Calculated properties

| Crystal | Space group | Functional | Volume per atom [Å^3/atom] | experiment |
|---|---|---|---|---|
| Ga3In3S2Se4 | Cm | rev-vdW-DF2 | 26.5 | - |
| MnPtNi6 | P4/mmm | GGA-PBEsol | 11.2 | - |
| rock salt ScN | - | GGA-PBEsol | 11.1 | volume 10.94 Å³/atom (diffraction) |
| TiHf2N3 | I4/mmm | PET-OMat-S (machine-learned potential) | 11.1 | - |
| BiIn3Pd4Au8 | I4/mmm | PET-MAD-S 1.6 (machine-learned potential) | 18.0 | - |
| ordered Si0.875Ge0.125 | P-43m | GFN1-xTB (tight binding) | 22.3 | - |
| Nb2O5 | Cmmm | r²SCAN | 13.8 | Nb2O5 (C2/c): volume 11.91 Å³/atom (diffraction) |
| ZnCdCa | Ima2 | PET-OMAD-S (machine-learned potential) | 22.7 | - |
| AlInN2 | P-4m2 | r2SCAN+D4 | 12.7 | - |
| Cu8O2SeS | F-43m | SevenNet-l3i5 (machine-learned potential) | 16.8 | - |
| W2MoTi3Se12 | P-62m | r2SCAN+rVV10 | 21.4 | - |
| ordered Ge0.75Si0.25 | P-4m2 | DFT-LDA | 21.2 | - |
| ordered Sn0.5Ge0.5 | Iba2 | GGA-PBEsol | 25.8 | - |
| MnFeCo6Si8 | R3 | GGA-PBEsol | 10.7 | - |
| delafossite GaCuO2 | R-3m | GGA-PBEsol | 10.9 | volume 11.32 Å³/atom (diffraction) |
| HfSSe | Cm | PET-OMat-S+D3(BJ) (machine-learned potential) | 23.0 | - |
| In3AlAs2Sb2 | Fmm2 | GGA-PBEsol | 29.8 | - |
| Hf2GeSiO8 | I-4m2 | GGA-PBE | 11.4 | - |
| Bi2O2Se | I4/mmm | PET-MAD-S 1.6+D3(BJ) (machine-learned potential) | 18.2 | volume 18.49 Å³/atom (diffraction) |
| ZrHfSi2O8 | I-4m2 | GGA-PBEsol | 10.8 | - |
| hexagonal ZnTe | P63mc | r2SCAN+D3(BJ)-ATM | 28.2 | volume 27.59 Å³/atom (diffraction) |
| hcp Ge | P63/mmc | GGA-PBEsol | 18.4 | Ge (Fd-3m): volume 22.64 Å³/atom (298 K, diffraction) |
| InAlSb2 | P3m1 | r²SCAN | 32.3 | - |
| Hg2CdZnS4 | P-42m | r²SCAN | 24.2 | - |